Computed values

DFT-r2SCAN run on BaTiO₃ (barium metatitanate) (C2/m), (001) slab, 6.0 Å thick film finished: theoretical band gap = 4.17 eV; vs experiment: bulk BaTiO3 (P4mm): band gap 3.1 eV (bulk)
SevenNet-0 (machine-learned potential) run on GeSi₃C₃Sn (Amm2), nitrogen replacing carbon (4-fold site), 1 in every 12 substituted finished: substitution energy = -1.40 eV
DFT-PBEsol run on ZnCd₅S₄Se₂ (Cm), neutral cadmium vacancy (site 4 of 5), 24-atom cell, μi = μi(pure element) (remark: doubtful) finished: formation energy = 3.71 eV
DFT-r2SCAN run on VTa₂O₆ (P4₂/mnm), zirconium replacing tantalum, 1 in every 8 substituted (remark: not the ground state) finished: lattice constant a = 4.762 Å, lattice constant c = 9.173 Å, mean distance from the doped site to its 6 nearest neighbours = 2.089 Å, change in volume per atom = 0.273 %
r²SCAN+SOC run on Zr₂MgAs₂ (P4/mbm) finished: density of states within about 0.4 eV of the Fermi level = 0.456 states/eV per atom
r²SCAN+rVV10 run on In₃NiRh₂Y₃(10-10) surface (P-62m), 12.8 Å thick film finished: work function = 3.45 eV
r²SCAN+SOC run on Zn₂MgSrGe₂(11-20) surface (P-3m1), 10.7 Å thick film finished: density of states within about 0.2 eV of the Fermi level = 0.104 states/eV per atom
DSH run on AgNaTeI₆ (R3) finished: theoretical band gap = 3.04 eV
PET-OMat-S (machine-learned potential) run on Pt₂YbB(11-20) surface (P6₂22), 6.2 Å thick film finished: surface energy = 1.55 J/m²
DFT-HSE06 run on TaCaNO₂(100) surface (I4/mcm), 10.9 Å thick film finished: theoretical smallest direct gap = 2.902 eV; vs experiment: bulk TaCaNO2 (alloy, Pnma): band gap 2.6 eV
DFT-HSE06 run on Ca2Mn2O2SSe (P1), neutral O vacancy (site 2 of 2), 32-atom cell finished: theoretical widest gap near the Fermi level = 2.360 eV, theoretical gap between filled and empty levels = 2.360 eV, net spin moment of the cell = 0.000 μB, largest spin moment on one atom = 4.208 μB
DFT-PBEsol run on InSiO₃(11-20) surface (P-31m), 7.1 Å thick film finished: surface energy = 0.99 J/m²